Simulation summary

crystal & symmetry & case & functional & remark & result & experimental value \\
\hline
Cu & Fm-3m & (001) surface, 10.9 Å film & PBE & - & work function 4.5 eV & work function = 4.59 eV (fcc, single crystal, (001) face) \\
GeSiO4 & Pc & neutral Si vacancy, 24-atom cell, from the pure elements & PBE+D3(BJ) & doubtful: it includes the strain energy of another functional's geometry & defect formation energy 14.0 eV & - \\
(11$\bar{2}$0) SnSi$_2$Ge$_3$ surface & #156 & 6.1 Å layer with hydrogen surface passivation & SevenNet-l3i5 (machine-learned potential) & - & surface energy relative to the bulk and H2 molecules 0.389 J/m² & - \\
HfZrO$_3$Te & - & sheet & HSE06@PBE & doubtful & electron affinity 3.6 eV & - \\
spinel Hf$_3$N$_4$ & - & - & r2SCAN & - & mean electron mass 0.29 electron masses & - \\
(110) Na$_2$BrCl surface & #123 & 14.4 Å thick film & PBE0@PBE & - & computed smallest direct gap 6.600 eV & - \\
PbSiAs2 & R3m & sheet, 2 layers & PBE & doubtful & work function 3.7 eV & - \\
SrS & - & (110) film, ca. 8 Å thick, outermost strontium exchanged for tin & HSE06@PBE & - & electron affinity 3.9 eV & - \\
α-GeSe & - & sheet, 2L & r2SCAN & - & computed smallest direct gap 1.213 eV & GeSe (Pnma): smallest direct gap = 1.52 eV (nanostructure, 4 layers, diffuse reflectance) \\
In2MnFeO6 & P-6m2 & Sn substituting for In, 1 in 6 & PBE & not the ground state & substitution energy 0.3 eV & - \\
CaCdC$_2$O$_6$ & #148 & - & B3LYP & - & computed band gap 5.8 eV & - \\
WPb$_2$ & #180 & - & PET-OMAD-S (machine-learned potential) & - & volume 22 Å³ per atom & - \\
MgGdGa & #189 & - & r2SCAN & - & density of states within about 0.4 eV of the Fermi level 0.338 states/eV per atom; spin polarisation near the Fermi level 20.01 %; largest spin moment on one atom 7.086 μB & - \\
AgCuIn$_2$Se$_4$ & #82 & neutral Ag vacancy, 32-atom cell, chemical potentials of the pure elements & PBE & - & defect formation energy 0.6 eV & - \\
GaAlN$_2$ & #156 & - & r2SCAN+rVV10 & doubtful: it includes the strain energy of another functional's geometry & energy of formation -1.2 eV per atom & - \\
SnGeTe2 & P4/mmm & (110) surface, 12.2 Å film & r2SCAN & doubtful: it includes the strain energy of another functional's geometry & surface energy 0.1 J/m² & - \\
Ga2Al3P5 & Cm & (010) surface, 7.7 Å film & LDA & doubtful: it includes the strain energy of another functional's geometry & surface energy 1.0 J/m² & - \\
La$_2$Pd$_4$Ga$_3$Al$_3$ & #191 & - & PBE & doubtful: it includes the strain energy of another functional's geometry & energy of formation -0.8 eV per atom & - \\
Sc2Se3 & Pnma & (010) surface, 7.6 Å film & HSE06 & - & ionization potential 6.7 eV & - \\
Cd3HgTe3S & Cm & - & PBEsol & - & energy of mixing from Cd3HgTe4 and Cd3HgS4 in the Cm structure 28.98 meV/atom & - \\
TiGaSb & #43 & - & MACE-MPA-0 (machine-learned potential) & - & bulk modulus 88 GPa & - \\
ThOs2Si2 & I4/mmm & Co substituting for Os, 1 in 10 & SevenNet-l3i5 (machine-learned potential) & - & substitution energy -0.1 eV & - \\
FeS2 & - & (001) film, about 8 Å thick & HSEsol & - & computed smallest direct gap 2.278 eV & - \\
NaLiBa2As2 & P-62m & Se substituting for As (next to 6 Ba and 3 Na), 1 in 12 & PBE & - & lattice constant a 8.031 Å; lattice constant c 9.497 Å; mean distance from the doped site to its 9 nearest neighbours 3.371 Å; change in volume per atom -0.064 % & - \\